First-principles data

Formula; Symmetry; Functional; Result; experiment
CaMn3V4O12; C2/m; r2SCAN+U; V/N 10.2 Å³ per atom; -
TaCo3; I4/mmm; DFT-r2SCAN; magnetization M 0.74 Bohr magnetons per atom; -
ScNbO4; C2/m; DFT-HSE06; computed minimum direct energy gap 5.31 eV; ScNbO4 (monoclinic wolframite-type, P2/c): band gap = 4.8 eV (powder, UV-vis diffuse reflectance)
Ca3FeO4; R-3m; r2SCAN+U; ΔEf -2.81 eV/atom; -
SrHgPb; P6_3mc; DFT-r2SCAN; V/N 30.5 Å³ per atom; -
LiCrO2; Fd-3m; r2SCAN+U; "max. atomic moment 2.41 μB; saturation magnetization 0.00 T; FM stabilisation energy against the most favourable competing order -45 meV per magnetic atom"; LiCrO2 (R-3m): ordered moment = 2.68 μB (for Cr, give or take 0.13)
InCrO2; R-3m; r2SCAN+U; "density 6.53 g/cm³; energy above the convex hull of competing phases 23 meV atom⁻¹; total DOS at the Fermi energy 0.01 per eV per atom"; -
BaAgAs; P6_3/mmc; DFT-PBE; V/N 28.3 Å³ per atom; volume = 27.32 Å³/atom (diffraction)